First-principles data

Task: estimate the r2SCAN+U result for Fe$_2$MoO$_6$ (P4$_2$/mnm).
Answer: volume 10.7 Å³ per atom

Q: What does r2SCAN+U give for CrVWO6 (P42nm)?
A: The energy of the lowest non-ferromagnetic order relative to the ferromagnetic state is -6 meV per magnetic atom.

Task: estimate the HSEsol result for Cl$_{14}$Ge$_2$LaLu (P3).
Answer: magnetization M 0.00 μ_B/atom

Task: estimate the HSE06 result for SrAl2S4 (I-4).
Answer: calculated direct band gap 5.04 eV, calculated density 2.61 g/cm3 and energy relative to competing phases 59 meV atom⁻¹

Task: estimate the r²SCAN result for BaMn$_4$Sn$_2$ (P4$_2$/mnm).
Answer: magnetization M 0.00 μ_B/atom

Task: estimate the r2SCAN+U+rVV10 result for Cu3MoCl6 (P31m).
Answer: calculated density 3.88 g/cm3 and energy relative to competing phases 71 meV atom⁻¹

Q: What does r²SCAN give for BN$_3$OSi$_2$ (Ima2)?
A: The calculated density is 2.29 g/cm3 and the crystal binding energy relative to isolated atoms is 6.31 eV/atom.

Task: estimate the r²SCAN result for HScTe (P$\bar{6}$m2).
Answer: G 57 GPa and Young's modulus 138 GPa

Task: estimate the HSEsol result for AsClSr$_2$ (R$\bar{3}$m).
Answer: volume 30.3 Å³ per atom

Q: What does r2SCAN+rVV10 give for Gd$_3$CNH$_2$ (P$\bar{3}$m1)?
A: The volume is 14.9 Å³ per atom.

Measurements on Cr3S4 (C2/m) find a volume of 15.71 Å³/atom (diffraction).
Task: estimate the r2SCAN+rVV10 result for monoclinic Cr$_3$S$_4$.
Answer: volume 16.6 Å³ per atom

Task: estimate the r²SCAN result for normal spinel O$_4$V$_2$Zn.
Answer: magnetization M 0.00 μ_B/atom

Q: What does r²SCAN give for Cs2MnCrS4 (C2)?
A: The magnetization M is 0.38 μ_B/atom.

Q: What does QSGW with the vertex give for Be(BF4)2 (C2)?
A: The vertex-corrected QSGW band gap is 15.95 eV and the lowest direct QP bandgap (QSGW incl. vertex correction) is 15.98 eV.

Q: What does PBE give for thortveitite-type manganese pyrovanadate?
A: The magnetization M is 0.00 μ_B/atom.

Task: estimate the r2SCAN+rVV10 result for cesium magnesium iodide (CsMgI$_3$) (P6$_3$/mmc).
Answer: volume 40.1 Å³ per atom

Q: What does r²SCAN give for B$_4$LaRe (Cmmm)?
A: The enthalpy of formation is -0.48 eV/atom.

Task: estimate the r²SCAN result for hexagonal gadolinium indate (remark: the magnetic order is undecided).
Answer: magnetization M 0.47 μ_B/atom

Task: estimate the r²SCAN result for CrPS (Pmn2$_1$).
Answer: enthalpy of formation -0.66 eV/atom

Task: estimate the r2SCANh result for Bi$_2$Br$_2$Lu$_2$O$_5$ (P$\bar{4}$m2).
Answer: magnetization M 0.00 μ_B/atom

Q: What does r²SCAN give for La2ScAlO6 (P21/c)?
A: The G is 97 GPa and the Young's modulus is 246 GPa.

Experimentally, BaTiO3 (Pm-3m) has a density of 6.02 g/cm³ (cubic).
Q: What does PBE give for cubic barium titanate (Pm$\bar{3}$m)?
A: The calculated density is 5.96 g/cm3, the energy relative to competing phases is 13 meV atom⁻¹ and the crystal binding energy relative to isolated atoms is 6.40 eV/atom.

Task: estimate the r²SCAN result for Br$_2$F$_4$IrK (C2/c).
Answer: max. atomic moment 0.76 Bohr magnetons, saturation magnetic polarisation J$_s$ 0.00 T and energy of the lowest non-ferromagnetic order relative to the ferromagnetic state -12 meV per magnetic atom

Task: estimate the r²SCAN result for LuTl$_2$ (I4/mmm).
Answer: enthalpy of formation -0.07 eV/atom

Task: estimate the PBE result for Ni3SeS (R3).
Answer: K$_0$ 115 GPa

Task: estimate the r²SCAN result for SrFe2AsN (Cmcm).
Answer: calculated density 6.15 g/cm3, energy relative to competing phases 34 meV atom⁻¹, crystal binding energy relative to isolated atoms 4.37 eV/atom and density of states at the Fermi level 0.11 per eV per atom

Q: What does r²SCAN give for MgNi$_2$O$_4$ (I4$_1$/amd)?
A: The calculated energy band gap is 0.00 eV.

Task: estimate the r2SCAN+rVV10 result for GaIrS3 (Cmc21).
Answer: magnetization M 0.00 μ_B/atom

Task: estimate the r²SCAN result for AlSbSrTe$_4$ (P6$_3$mc).
Answer: calculated density 4.98 g/cm3, energy relative to competing phases 108 meV atom⁻¹ and crystal binding energy relative to isolated atoms 3.17 eV/atom

Q: What does an optimally tuned hybrid (PBE-based, with a spin-orbit correction) give for CsNaTe (P4/nmm)?
A: The calculated direct–fundamental bandgap difference (optimally tuned hybrid functional) is 0.10 eV.

Task: estimate the PBEsol result for BaCsO$_4$Pa (I4mm).
Answer: calculated density 6.93 g/cm3

Task: estimate the PBE result for GdN$_2$Sc (R$\bar{3}$m).
Answer: enthalpy of formation -1.66 eV/atom